{"formula": "zincblende BP", "case": "[001]–[110] shear strain: +1.5%", "xc": "r2SCAN", "remark": "without LO-TO splitting", "maximum zone-center phonon frequency (no LO-TO splitting) [1/cm]": 829, "experiment": "unstrained BP (zinc blende, F-43m): highest zone-centre phonon 794 cm⁻¹ (300 K, Raman scattering)"}
{"formula": "HgCd2Zn3Te6", "sg": "P3m1", "xc": "r2SCAN", "average electron effective mass [m0]": 0.08}
{"formula": "zincblende CdS", "xc": "PBEsol", "lattice thermal conductivity at 300 K, averaged over x, y and z [W/mK]": 15.72, "direction-averaged lattice contribution to the thermal conductivity at 300 K with every element isotopically pure [W/mK]": 16.62, "experiment": "CdS (wurtzite, P63mc): thermal conductivity 0.16 W/(cm K) (298 K)"}
{"formula": "Ag2ZnSnS4", "sg": "I-42m", "case": "+1% biaxial strain in the (110) plane", "xc": "vdW-DF3-opt1", "strain energy [meV/atom]": 1.012, "average in-plane stress (tensile positive) [GPa]": 1.008}
{"formula": "rhombohedral Al4C3", "sg": "R-3m", "case": "-1% biaxial strain in the (10-10) plane", "xc": "DD-r2SCANH", "calculated Eg^dir [eV]": 3.089}
{"formula": "Ca5MgS6", "sg": "C2/m", "xc": "PBEsol", "lowest zone-center optical phonon frequency (negative if imaginary) [1/cm]": 146.9, "one-third of the trace of the high-frequency dielectric tensor": 5.285, "directionally averaged long-wavelength refractive index": 2.299}
{"formula": "magnesium silver tin sulfide (MgAg2SnS4)", "sg": "P-42m", "xc": "rVV10", "formation energy per atom [eV/atom]": -0.64}
{"formula": "La2TeSeF2", "sg": "Amm2", "xc": "r2SCAN", "maximum phonon frequency at Γ (simulation cell) [1/cm]": 304.8}
{"formula": "strontium copper bromide (SrCuBr4)", "sg": "I4/mcm", "xc": "TASK", "magnetic moment [μB/atom]": 0.17}
{"formula": "tungsten arsenide (WAs2)", "sg": "C2/m", "case": "ε_biax = +1% in the (001) plane", "xc": "PBEsol", "atomic volume [Å^3/atom]": 16.9}
{"formula": "InGa2Sb3", "sg": "Cmc21", "xc": "PET-MAD-S 1.6 (machine-learned potential)", "incompressibility [GPa]": 46}
{"formula": "VSnS2Se2", "sg": "P-3m1", "case": "ε_biax = +2% in the (0001) plane", "xc": "LDA (VWN)", "magnetic moment [μB/atom]": 0.18}
{"formula": "beta-Sn", "case": "under uniaxial strain of +1% in the [100] direction", "xc": "r2SCAN", "lowest zone-center optical phonon frequency (negative if imaginary) [1/cm]": 47.48}
{"formula": "Li2RaGeSe4", "sg": "I-42m", "case": "-0.8% biaxial strain in the (001) plane", "xc": "LDA+SOC", "calculated Eg^dir [eV]": 1.381}
{"formula": "Mn-Pb compound Mn3Pb", "sg": "P63/mmc", "xc": "r2SCAN", "unit cell dimension a [angstrom]": 5.999, "c-axis length [angstrom]": 4.669, "density [g/cc]": 8.492, "mean nearest-neighbour distance [angstrom]": 2.861}
{"formula": "scandium aluminum nitride (ScAl2N3)", "sg": "Imm2", "xc": "PBEsol", "average electron effective mass [m0]": 0.49}
{"formula": "magnesium lanthanum niobium oxide (Mg2LaNbO6)", "sg": "R3", "xc": "r2SCAN+rVV10", "calculated band gap Eg [eV]": 4.07}
{"formula": "Ag2PtPd", "sg": "P4/mmm", "xc": "PBEsol", "atomic volume [Å^3/atom]": 15.6}
{"formula": "zinc-blende InP", "sg": "F-43m", "case": "-2% biaxial strain in the (110) plane", "xc": "Vashishta (force field)", "lowest zone-center optical phonon frequency (negative if imaginary) [1/cm]": 333.1}
{"formula": "LiZnN", "sg": "F-43m", "xc": "PBEsol", "atomic volume [Å^3/atom]": 9.5, "experiment": "volume 9.67 Å³/atom (diffraction)"}
{"formula": "CdHgSnGeAs4", "sg": "I-4", "xc": "LDA", "calculated band gap Eg [eV]": 0.00}
{"formula": "Ca-Zn-Al compound CaZn2Al2", "sg": "P4/mmm", "xc": "r2SCAN", "lowest zone-center optical phonon frequency (negative if imaginary) [1/cm]": 135.0, "phonon-limited basal-plane resistivity at 300 K [μΩ-cm]": 7.715, "c-axis electron-phonon resistivity at 300 K [μΩ-cm]": 11.60, "total EPC strength λ": 0.285, "electron mean free path at 300 K [nm]": 16.25}
{"formula": "In4SSe", "sg": "C2/m", "xc": "r2SCAN-L", "near-Fermi-level density of states (DOS, window half-width ≈ 0.2 eV) [states/eV per atom]": 0.249}
{"formula": "thallium cobalt fluoride (TlCoF6)", "sg": "R-3", "xc": "PBEsol", "atomic volume [Å^3/atom]": 13.8}